Computed values

Compound, Symmetry, System, measured, Theory, Remark, Result
Ca6SnO8, Fm-3m, no spin, -, r2SCAN+rVV10, -, average volume per atom 14.2 Å3/atom
ErFe2Co3, #191, -, -, r2SCAN, -, D_calc 9.06 g cm⁻³; signed distance to the hull of all other phases (positive above) 38 meV atom⁻¹; DOS at the Fermi level 0.46 per eV per atom
MgCdO2, #166, -, -, r2SCAN, -, average volume per atom 11.2 Å3/atom
pyrite-type MgSe2, Pa-3, (100) surface, -, r2SCAN+rVV10, -, surface energy 0.52 J/m^2
gudmundite (FeSbS), -, -, volume 16.59 Å³/atom (diffraction), r2SCAN, -, average volume per atom 16.4 Å3/atom
Mg6Fe23, #225, -, -, r2SCAN, -, incompressibility 118 GPa
(100)-oriented MnFe7 surface, #225, -, -, r2SCAN, -, surface energy 2.16 J/m^2
Cu2ZnIn2S5, #8, -, -, r2SCAN, -, incompressibility 74 GPa
NiRh6Ga5, #71, -, -, "PBEsol+DMFT at 600 K with a fixed double counting, paramagnetic", -, DMFT spectral gap in the paramagnetic state 0.0 eV; correlation-induced mass enhancement calculated with DMFT 1.79; DMFT electronic specific heat coefficient per formula unit 25.2 mJ/(mol K²); instantaneous on-site magnetic moment m_inst (DMFT) 1.178 Bohr magnetons; long-time local moment from DMFT 0.65 Bohr magnetons
(11-20)-oriented cesium chlorate surface, #160, -, -, r2SCAN, -, surface energy 0.18 J/m^2
nickel orthotitanate, #227, -, -, PBEsol+DMFT at 600 K, -, magnetic-ion contribution to the states at the poorer edge of the DMFT gap (0 if there is no gap or a wide band sets it) 4 %
(331)-oriented Zr2ReIn surface, #225, -, -, r2SCAN, -, surface energy 1.67 J/m^2
Ba2VO4, #14, -, -, r2SCAN, -, incompressibility 69 GPa
stannite Ag2CdGeSe4, I-42m, (001) surface, -, r2SCAN+rVV10, may be polar, surface energy 1.03 J/m^2
CoGa2, #123, -, -, r2SCAN, the magnetic order is undecided, maximum local magnetic moment 0.07 Bohr magnetons; magnetization 0.02 T; abs(P(E_F)) 4 %; energy advantage of parallel spin alignment over the best alternative arrangement 0.0 meV per magnetic atom
Sr2Pb3O8, #12, -, -, r2SCAN, -, incompressibility 94 GPa